Computed values

According to HISS+SOC, Bi2O4Sr3Te2 [R-3m] has a calculated energy gap of 0.6 eV.
At the DSH level, Ge2HfO8Zr [P-42m] shows a calculated energy gap of 3.6 eV.
At the HLE17 level, InS2Sb3Se2Te2 [Cm] shows a calculated energy gap of 0.5 eV.
According to DD-r2SCANH, C8H6S2 [P2_1/c] (+0.75% uniaxial strain along [001]) has a calculated energy gap of 4.7 eV.
According to HSE06, CoFe4NiPd2 [I4/mmm] (+2.4% biaxial strain in the (001) plane, other dimensions held) has a calculated energy gap of 0.0 eV.
According to HSEsol, Mg4O7Zn3 [R-3m] (at 8 GPa) has a calculated energy gap of 4.4 eV.
At the r2SCAN level, AsAu2Cs4P [Amm2] shows a calculated energy gap of 1.0 eV.
According to GAM, Ag2SnSe2Te [Cmc21] (at 0.5 GPa) has a calculated energy gap of 0.2 eV.
According to HSE06, PbAg2GeO4 [I222] (at 8 GPa) has a calculated energy gap of 2.0 eV.
At the HSE06 level, InPd6Te [P4/mmm] shows a calculated energy gap of 0.0 eV.
At the B3LYP level, downeyite (O2Se) (+2.25% shear strain between [110] and [001]) shows a calculated energy gap of 5.3 eV.
At the r2SCAN level, Ag2AlGaSe6Zn2 [P1] (-4.5% uniaxial strain along [010]) shows a calculated energy gap of 0.8 eV.
According to HSE06, Ag3CuS8Si2Zn2 [P1] (+1% uniaxial strain along [010]) has a calculated energy gap of 2.6 eV.
Measurements on BaO3Ti (P4mm) find a band gap of 3.2 eV. According to PBEsol, BaO3Ti [P3m1] has a calculated energy gap of 2.1 eV.
According to r2SCAN, Ti3NbCu2 [P4/mmm] (+2.4% biaxial strain in the (100) plane) has a calculated energy gap of 0.0 eV.
At the r2SCAN level, Li7Sn [P-1] (on the lattice of Li7Al) shows a calculated energy gap of 0.0 eV.